1. CaSc2ZrO6 (R3), at 2.5 GPa: HSE03 computed minimum direct band gap 5.950 eV
2. elemental sulfur (S) (P3_221), +0.75% uniaxial strain along [0001]: rVV10 (remark: doubtful: it relaxed to a cell whose proportions differ from the given one's by over 8%) lowest zone-centre optic mode frequency (negative when imaginary) 14.99 cm-1
3. MoCu2 (C2/c): AM05 DOS near E_F (about ±0.2 eV) 0.677 states/eV per atom
4. Ti2Nb2N3 (I4/mmm): DFT-r2SCAN E_form -1.49 eV/atom
5. Ga3AlBP5 (R3m): DFT-r2SCAN average electron effective mass 0.22 m₀
6. Ge5S4Te (C2/m): PET-OMAD-S (machine-learned potential) (remark: without LO-TO splitting) highest Γ-point phonon frequency 218 cm-1
7. MnGaGe (P4/nmm), -1.6% uniaxial strain along [100]: DFT-r2SCAN DOS near E_F (about ±0.2 eV) 0.500 states/eV per atom, spin polarisation near the Fermi level -18.54 %, largest local spin magnetic moment μ_spin 3.240 μ_B, E(ε) − E(0) 0.864 meV atom⁻¹, uniaxial normal stress (compression negative) -1.272 GPa; vs experiment: unstrained MnGaGe (Cu2Sb type, P4/nmm): ordered moment = 1.66 μB (for Mn, M(I) site)
8. Zr2PdAl3 (R-3m), +3% uniaxial strain along [1-100]: PET-OMat-S (machine-learned potential) (remark: without LO-TO splitting) highest Γ-point phonon frequency 421 cm-1
9. MgCrO2 (P4/mmm): MACE-MPA-0 (machine-learned potential) (remark: not the ground state; without LO-TO splitting) highest Γ-point phonon frequency 499 cm-1
10. Zr4CN3 (R-3m), at 6 GPa: DFT-PBEsol (remark: without LO-TO splitting) highest Γ-point phonon frequency 620 cm-1
11. baddeleyite-type titanium(IV) oxide (P2_1/c): DFT-HSE06 computed energy band gap 3.83 eV; vs experiment: TiO2 (I41/amd): optical gap = 3.2 eV (the edge, not the first allowed direct transition, at room temperature, by optical absorption)
12. Hf2ZrN (Cmmm), +1.2% uniaxial strain along [010]: DFT-HSE06 lowest zone-centre optic mode frequency (negative when imaginary) 108.0 cm-1
13. Mg2AsP7 (P1): PET-OMAD-S (machine-learned potential) E_form -0.30 eV/atom
14. Mo5WCo2 (P-4m2): HSE12s (remark: doubtful) E_mix (ref. Mo3Co and W3Co, both Pm-3n) -3.03 meV atom⁻¹
15. AlIn3P4 (Pm-3m): DFT-HSE06 E_form -0.05 eV/atom
16. Zn4S3Te (R3m): PET-OMAD-S (machine-learned potential) lowest zone-centre optic mode frequency (negative when imaginary) 39.63 cm-1
17. InAl3AsP3 (Amm2): PET-OMat-S (machine-learned potential) (remark: without LO-TO splitting) highest Γ-point phonon frequency 403 cm-1
18. Zr2SSeTe2 (Pm): optB88-vdW E_form -1.30 eV/atom
19. W2MoSi6 (C222): PET-OMAD-S (machine-learned potential) E_form -0.45 eV/atom
20. KSiO2H (Cmcm): GW (G0W0 from r2SCAN) computed energy band gap 7.97 eV
21. NbPd2Al3 (P4/mmm): TM volume per atom 14.9 Å³/atom
22. Ca2Rh3As (R-3m), +0.5% biaxial strain in the (0001) plane: PBEsol+DMFT largest lasting magnetic moment of any d shell in the paramagnetic regime 0.060 μ_B, highest instantaneous on-site magnetic moment of the d electrons 1.089 μ_B, quasiparticle mass renormalization 1.119
23. Ga3AlN2Sb2 (R3m): DFT-PBEsol B_0 58 GPa
24. Cs3SO4Br (P-43m): SevenNet-0 (machine-learned potential) lowest zone-centre optic mode frequency (negative when imaginary) -55.25 cm-1
25. HfTiSi2C4 (P3m1): DD-PBE0 computed minimum direct band gap 1.559 eV
26. BaTaO3 (P4/mmm): MACE-MPA-0 (machine-learned potential) volume per atom 14.1 Å³/atom
27. cubic indium mononitride, -1.2% uniaxial strain along [111]: PBEsol on HSE06 bands + SOC (remark: doubtful) μ_h (300 K, directional average) 139.4 cm² V⁻¹ s⁻¹, hole mobility along the stress direction at 300 K 284.4 cm² V⁻¹ s⁻¹, mean transverse hole mobility μ_h (⊥ loading axis, T = 300 K) 66.89 cm² V⁻¹ s⁻¹; vs experiment: unstrained InN (wurtzite, P63mc): hole mobility = 30 cm²/(V s) (300 K)
28. TlCu3SeS (C2/m): DFT-r2SCAN (remark: doubtful: the cell and its end members may not have kept one structure) E_mix (ref. TlCu3Se2 and TlCu3S2, both C2/m) 5.856 meV atom⁻¹
29. Mg2ZnC3N6 (C2/m): PET-MAD-S 1.6 (machine-learned potential) volume per atom 10.8 Å³/atom
30. TaNO (I41md), -4.5% biaxial strain in the (001) plane: DFT-r2SCAN volume per atom 12.8 Å³/atom; vs experiment: unstrained TaNO (P21/c): volume = 10.76 Å³/atom (diffraction)
31. HfZr5C3N3 (P3m1): AM05 (remark: doubtful: it includes the strain energy of another functional's geometry) E_form -1.39 eV/atom
32. Pt3NbSe2Te6 (P3m1): r2SCAN+SOC DOS near E_F (about ±0.4 eV) 0.540 states/eV per atom